{"compound": "monoclinic SnPtS3Se", "space_group": "No. 8", "method": "rVV10", "computed smallest direct gap [eV]": 1.016}
{"compound": "monoclinic Au2Al2Se3Te", "space_group": "No. 5", "system": "at 4 GPa", "method": "PBEsol", "computed smallest direct gap [eV]": 1.269}
{"compound": "hexagonal rubidium silver telluride RbAgTe", "space_group": "No. 187", "system": "on the lattice of CsAgTe", "method": "PBEsol", "computed smallest direct gap [eV]": 0.324}
{"compound": "triclinic GaBrI2", "space_group": "No. 2", "method": "r2SCANh", "computed smallest direct gap [eV]": 3.326}
{"compound": "rhombohedral magnesium zinc oxide MgZnO2", "space_group": "No. 166", "system": "+1.6% uniaxial strain along [0001], other dimensions held", "experimental value": "MgZnO2 (alloy, P63mc): band gap 4.5 eV (film)", "method": "PBEsol", "computed smallest direct gap [eV]": 2.124}
{"compound": "trigonal In3BN3P", "space_group": "No. 156", "method": "r2SCANh", "computed smallest direct gap [eV]": 0.194}
{"compound": "BeCdSe2", "space_group": "Cm", "method": "mTASK", "computed smallest direct gap [eV]": 3.226}
{"compound": "alpha-nitrogen (N)", "experimental value": "N2 (Pa-3): optical gap 8.5 eV (film, 6 K, VUV absorption)", "method": "DD-r2SCANH", "computed smallest direct gap [eV]": 14.88}
{"compound": "tetragonal Rb2AgZrOF5", "space_group": "No. 107", "system": "on the lattice of Rb2NaZrOF5", "method": "HSE06", "computed smallest direct gap [eV]": 5.110}
{"compound": "tetragonal GaBP2", "space_group": "No. 115", "system": "-0.5% uniaxial strain along [001]", "method": "LDA", "computed smallest direct gap [eV]": 0.655}
{"compound": "tetragonal CuAgCdSiTe4", "space_group": "No. 82", "method": "HSE06", "computed smallest direct gap [eV]": 1.157}
{"compound": "tetragonal cadmium zinc selenide CdZn5Se6", "space_group": "No. 115", "experimental value": "CdZn5Se6 (alloy, F-43m): band gap 2.43 eV (295 K, free-exciton photoluminescence)", "method": "TASK", "computed smallest direct gap [eV]": 2.603}